Computed values

Task: estimate the r²SCAN result for Y10CP (space group R-3m) ((1,1) superlattice).
Answer: volume 29.8 A^3/atom

Task: estimate the PBEsol result for the cesium scandium telluride CsScTe2 (space group R-3m).
Answer: volume 34.5 A^3/atom

Q: What does MACE-MPA-0 (machine-learned potential) give for ZrGa2-type TiAl2?
A: The volume is 15.8 A^3/atom.
In experiments on TiAl2 (Cmmm), the volume is 16.09 Å³/atom (diffraction).

Task: estimate the PBEsol result for V6AlGa (space group P-4m2) (2 + 2 superlattice).
Answer: volume 13.4 A^3/atom

Q: What does rVV10 give for NbMoS4 (space group R3m) (1 + 1 superlattice)?
A: The volume is 19.1 A^3/atom.

Task: estimate the PBEsol result for ordered NbMo2.5W2.5 (space group P2/m) ((1,1) superlattice).
Answer: volume 15.8 A^3/atom

Q: What does SevenNet-0 (machine-learned potential) give for SrNiSn (space group C2/m)?
A: The volume is 25.1 A^3/atom.

Task: estimate the MACE-MPA-0 (machine-learned potential) result for L21 FeCo2Si.
Answer: volume 11.1 A^3/atom

Task: estimate the r²SCAN result for CaAuZn intermetallic (space group Pnma).
Answer: volume 21.1 A^3/atom

Q: What does PET-OMat-S (machine-learned potential) give for WRh2Cu intermetallic (space group I4/mmm)?
A: The volume is 13.9 A^3/atom.

Q: What does PBEsol give for MnFeIr4Co2 intermetallic (space group Pmmm) ((1,1) superlattice)?
A: The volume is 12.4 A^3/atom.

Task: estimate the SevenNet-0 (machine-learned potential) result for BaEuCu2Se2F2 (space group P4mm) ((1,1) superlattice).
Answer: volume 19.4 A^3/atom

Q: What does r²SCAN give for Rb4CuAgP2 (space group C2/m) (1 + 1 superlattice)?
A: The volume is 30.3 A^3/atom.

Q: What does PBEsol give for the cesium lead arsenide CsPbAs (space group R3m)?
A: The volume is 36.7 A^3/atom.

Q: What does PBEsol give for the cobalt nickel nitride Co4Ni4N (space group Pmm2) ((2,2) superlattice)?
A: The volume is 10.0 A^3/atom.

Q: What does HSE06 give for NbIn intermetallic (space group R-3m)?
A: The volume is 20.7 A^3/atom.

Q: What does HSE06+D3 give for TiPt2Se3S3 (space group R-3) ((2,2) superlattice)?
A: The volume is 20.9 A^3/atom.

Task: estimate the PET-OMat-S (machine-learned potential) result for the lanthanum scandium zirconium phosphide LaScZr2P4 (space group P2/m) ((1,1) superlattice).
Answer: volume 20.6 A^3/atom

Task: estimate the MACE-MPA-0 (machine-learned potential) result for the lanthanum palladium platinum germanide La2PdPtGe4 (space group C2/m) ((2,2) superlattice).
Answer: volume 21.5 A^3/atom

Task: estimate the PBEsol result for the barium strontium tin oxide Ba3Sr3Sn2O2 (space group R-3m) ((2,2) superlattice).
Answer: volume 28.9 A^3/atom

Q: What does PBEsol give for MoAu3 intermetallic (space group I4/mmm)?
A: The volume is 16.5 A^3/atom.

Task: estimate the PET-OMat-S (machine-learned potential) result for Sc4Hf2TlIn intermetallic (space group P4/mmm) ((1,1) superlattice).
Answer: volume 23.1 A^3/atom

Q: What does SevenNet-0+D3(BJ) (machine-learned potential) give for the zinc hafnium oxide ZnHfO3 (space group R3c)?
A: The volume is 11.6 A^3/atom.

Task: estimate the r²SCAN result for PdAu intermetallic (space group Fd-3m) ((2,2) superlattice).
Answer: volume 16.4 A^3/atom

Q: What does MACE-MPA-0 (machine-learned potential) give for Ga2B2P3Sb (space group P3m1)?
A: The volume is 18.0 A^3/atom.

Q: What does HSE06 give for Rb2CaMgSb2 (space group P-4m2)?
A: The volume is 37.5 A^3/atom.

Task: estimate the BEEF-vdW result for Hf2Al3 intermetallic (space group Fdd2).
Answer: volume 18.2 A^3/atom

Task: estimate the HSE06 result for Hf2Cu2SnSiP2 (space group P-4m2).
Answer: volume 16.1 A^3/atom

Task: estimate the r²SCAN result for Pd2AlSn intermetallic (space group Pmc2_1) ((1,1) superlattice).
Answer: volume 17.5 A^3/atom

Q: What does BEEF-vdW give for TaPdPtNi intermetallic (space group P4/nmm) ((1,1) superlattice)?
A: The volume is 14.9 A^3/atom.

Task: estimate the HSE06 result for CaCu2Sn2 intermetallic (space group C2/m).
Answer: volume 21.5 A^3/atom

Task: estimate the r²SCAN result for AgCu2I2Br2 (space group P-42m) ((2,2) superlattice).
Answer: volume 29.7 A^3/atom